Simulation summary

| Formula | Symmetry | System | Method | Remark | Result | expt. |
|---|---|---|---|---|---|---|
| NbO2 | Pbcn | - | r²SCAN | - | calculated energy gap 0.00 eV | NbO2 (I41/a): band gap 0.88 eV |
| tetragonal NaMgAs | P4/nmm, no. 129 | - | PBEsol | - | mass per unit volume 2.970 g cm⁻³; average distance from each atom to its closest neighbor 2.778 Å; unit-cell parameter a 4.378 Å; cell parameter along the c axis 7.132 Å; avg. NN distance at the Mg site (4 neighbors) 2.685 Å | a = 4.417, c = 7.13 Å (diffraction) |
| tetragonal CoIr | P4/mmm, no. 123 | - | PBE | - | net magnetization 0.54 μ_B/atom | - |
| orthorhombic PtCu<sub>3</sub>Al<sub>8</sub> | C222, no. 21 | -1% (100) biaxial strain | PBEsol | doubtful | strain energy per atom 2.306 meV per atom | - |